* monoclinic SrSiAs2O8 (100) (#12), 7.9 Å thin film: r²SCAN+D4 work function 7.53 eV
* orthorhombic TiCoGeSi (100) (#31), 5.7 Å thin film: DFT-PBEsol work function 4.49 eV
* tetragonal Mg4Rh5Zn (110) (#123), 6.5 Å thin film: DFT (r2SCAN) work function 4.42 eV
* NbRhAu (I4mm), (110) surface, 4.7 Å film: hybrid DFT (HSE06) work function 4.71 eV
* Rh (001), 13.2 Å thin film: optB88-vdW work function 5.43 eV; vs experiment: Rh (Fm-3m): work function 4.6 eV (photoelectric)
* orthorhombic Ta11Ru (001) (#71), 20.6 Å thin film: HISS work function 5.07 eV
* tetragonal Ir4CuGa3 (100) (#139), 6.4 Å thin film: HISS work function 5.00 eV
* tetragonal MnCo5 (110) (#123), 5.2 Å thin film: hybrid DFT (HSE06) (remark: doubtful) work function 4.16 eV
* CaPt2GaSi (P4/nmm), (100) surface, 4.1 Å film: rev-vdW-DF2 work function 3.89 eV
* MnP-type IrSi (110) (#62), 7.0 Å thin film: SOGGA work function 4.88 eV; vs experiment: IrSi (Pnma): work function 5.08 eV (photoemission in UHV)
* orthorhombic Sc2Pt5Zn (100) (#55), 11.1 Å thin film: hybrid DFT (HSE06) work function 3.98 eV
* orthorhombic Hf3CoGe2 (100) (#62), 15.8 Å thin film: DFT (LDA) work function 4.42 eV